First-principles data

Formula & Space group & measured & Theory & Atomic volume [A^3/atom] \\
\hline
Ba2SiSe4 & P21/m & - & DFT (r2SCAN) & 30.9 \\
Na$_2$Li$_6$PtO$_6$ & R$\bar{3}$, #148 & - & DFT (r2SCAN) & 9.1 \\
NaMnAs & P4/nmm, #129 & volume 20.87 Å³/atom (diffraction) & hybrid DFT (HSE06) & 21.4 \\
PaUO$_5$ & Pmma, #51 & - & DFT (r2SCAN) & 16.1 \\
Li$_5$AsF$_2$ & P4/nmm, #129 & - & DFT (r2SCAN) & 11.4 \\
potassium indium tungstate & R$\bar{3}$, #148 & KInW2O8 (P-3c1): volume 17.56 Å³/atom (diffraction) & DFT (r2SCAN) & 16.2 \\
SrCdFe$_2$O$_6$ & P2$_1$, #4 & - & DFT (r2SCAN) & 10.9 \\
CuGaSiSe$_4$ & I$\bar{4}$, #82 & - & r2SCAN+rVV10 & 22.3 \\
K$_2$NaFeF$_6$ & Fm$\bar{3}$m, #225 & - & r2SCAN+U & 14.2 \\
manganese metavanadate & I4$_1$22, #98 & MnV2O6 (C2/m): volume 11.39 Å³/atom (diffraction) & DFT (PBE) & 36.5 \\
Ti6Bi2N & P-3m1 & - & DFT (r2SCAN) & 16.7 \\
KBaMg3As3 & P4/nmm & - & r2SCAN+rVV10 & 25.8 \\
Al$_3$VO$_6$ & R3, #146 & - & DFT (PBE) & 9.2 \\
La$_2$GeI$_2$ & P$\bar{4}$m2, #115 & La2GeI2 (P-3m1): volume 37.29 Å³/atom (diffraction) & r2SCAN+rVV10 & 34.9 \\
IrTeI & Pmmn, #59 & - & r2SCAN+D4 & 28.9 \\
CsSmSe$_2$ & P6$_3$/mmc, #194 & - & DFT (r2SCAN) & 33.9 \\